First-principles data

Rh2O3 in R-3c, no spin; r2SCAN; elastic shear modulus 112 GPa; Young's modulus (Y) 293 GPa
OsPdSb6 in C2/m; HSE06; calculated bandgap 0.00 eV
orthorhombic ZnSnN2(010) in Pna2_1; r2SCAN; surface energy per unit area 1.63 J/m^2
wurtz-stannite Ag2CdSiS4, Ti substituting for Ag (Ti_Ag); the study of a defect (r²SCAN, against HSE06's band edges); defect formation enthalpy at mid-gap EF under the growth conditions most favourable to the defect 2.12 eV
NaY(SeO4)2 in I-4; r2SCAN; electronic contribution to the dielectric constant 3.24; minimum optical phonon frequency at q = 0 142 1/cm; ω_max(Γ) with LO–TO splitting 932 1/cm
TaS5 in P2_1/m; r²SCAN+rVV10; enthalpy of formation -0.54 eV per atom
rock-salt PbTe in Fm-3m; vdW-DF-cx; total magnetic moment per atom 0.00 μ_B/atom
In2Se2S in I4_1md; HSE06; calculated bandgap 2.33 eV
CsSc(SeO3)2 in P6_3; r²SCAN+rVV10; volume per atom 16.9 A^3/atom; vs expt.: CsSc(SeO3)2 (Pnma): volume = 17.12 Å³/atom (298 K, diffraction)
NiZnGa4 in I4/mcm; r²SCAN+rVV10; elongation of the equilibrium crystal habit 1.03; equilibrium crystal shape (ECS) flatness 1; relative area of the most exposed facet family in the Wulff construction 25 %; area-weighted mean surface energy from the Wulff construction 1.14 J/m^2; 5 nm particle formation energy -0.030 eV per atom; equilibrium crystal shape (ECS) sphericity Ψ 0.97
In2BiTe in P-3m1; r²SCAN+rVV10; mass per unit volume 6.32 g/cm^3; energy above the lowest-energy combination of other phases 57 meV per atom; cohesive energy (E_coh) 2.77 eV per atom; DOS(EF) 0.02 per eV per atom
ZrTiAs in I4/mmm, O interstitial (O_i); r2SCAN; total magnetic moment of the cell with one extra O atom relative to the pristine cell 0.00 Bohr magnetons
MnTi15S32 in Cm; r2SCAN; elastic shear modulus 33 GPa; Young's modulus (Y) 81 GPa
AcGaO3 in Pm-3m; HSE06; total magnetic moment per atom 0.00 μ_B/atom
TiTa4W3(112) in Pmmm; r2SCAN; surface energy per unit area 2.82 J/m^2
MnNi7(111) in Fm-3m; r2SCAN; ΔE_ads(H2O) at the r²SCAN level -0.62 eV; ΔE_ads(NH3) at the r²SCAN level -0.95 eV; r²SCAN relative adsorption energy ΔΔE_ads(H2O − NH3) 0.335 eV